Calculated properties

* In6AsSb5 (space group P3m1), +2% biaxial strain in the (0001) plane: PBEsol+D3(BJ) average volume per atom 34 Å^3/atom
* LaYB8C4 (space group #139): LDA DOS near EF (about ±0.4 eV) 0.271 states/eV per atom
* Ti2HfVSi8 (space group #21): GGA-PBEsol DOS near EF (about ±0.4 eV) 0.299 states/eV per atom
* GeBi3SbTe7 (space group #156), ε_biax = +1.2% in the (0001) plane: rev-vdW-DF2 average volume per atom 33 Å^3/atom
* PbSeO3 (space group P21/m): r2SCAN+rVV10 bulk modulus K 56 GPa
* GeSi2O6 (space group C2): PET-OMat-S (machine-learned potential) (remark: without LO-TO splitting) highest optical phonon frequency at Γ 1093 cm^-1
* AlB2-type ScB2 (space group P6/mmm): r²SCAN ΔHf -0.9 eV/atom; vs expt.: formation enthalpy -63.3 kcal/mol (298 K)
* PdAl2Si2 (space group #164): GGA-PBE DOS near EF (about ±0.2 eV) 0.303 states/eV per atom
* rutile HfO2 (space group P42/mnm): GGA-PBE Voigt–Reuss–Hill shear modulus 100.9 GPa, Young's modulus (Voigt–Reuss–Hill average) 260.4 GPa, single-crystal elastic constant C11 260.9 GPa, single-crystal elastic constant C12 179.1 GPa, single-crystal elastic constant C13 139.8 GPa; vs expt.: HfO2 (P21/c): shear modulus 109.2 GPa (powder, sonic resonance at room temperature); HfO2 (monoclinic, P21/c): Young's modulus 240 GPa (298 K)
* GeGa3SbSe7 (space group #156): GGA-PBE DOS near EF (about ±0.4 eV) 0.190 states/eV per atom
* InAl2AsBi2 (space group #8): PET-OMAD-S (machine-learned potential) average volume per atom 30 Å^3/atom
* KScO2 (space group R-3m): GGA-PBEsol unit-cell edge length a 3.206 Å, lattice constant c 18.20 Å, ρ 3.568 g/cm^3, mean nearest-neighbour distance 2.281 Å, shortest center-to-vertex distance in the O coordination polyhedron 2.145 Å, distance from oxygen to the furthest atom in its first coordination sphere 2.145 Å; vs expt.: a = 3.22, c = 18.3 Å (α-NaFeO2 type, powder), density 3.46 g/cm³ (α-NaFeO2 type, powder)